First-principles data

crystal, space group, experiment, theory, mean atomic volume [Å3/atom]
YAgSn2Se4, Cmmm, -, r2SCAN+rVV10, 25
K₃TaTe₄, I4̄3m, -, r²SCAN, 39
BaAl2Si2, I4/mmm, "BaAl2Si2 (Pnma): volume 23.16 Å³/atom (298 K, diffraction)", r²SCAN, 23
RbCr2SbSe2, P-6m2, -, r2SCAN+rVV10, 24
Ba₄CaPtIn₂, Fmmm, -, r²SCAN, 40
SnTe, R3m, SnTe (Fm-3m): volume 31.11 Å³/atom (diffraction), r²SCAN, 33
InMo₃Te₃, P6₃/m, -, r²SCAN, 26
K2FeO3, C2/c, -, r2SCAN+U, 16
La₂NiO₃(OH)F, Ama2, -, r2SCAN+U, 12
KCoSe₂, I4̄2d, -, r2SCAN+rVV10, 25
inverse spinel CuGa₂O₄, Imma, -, r²SCAN, 10
BaSr₂SnSe₄, Cm, -, r²SCAN, 32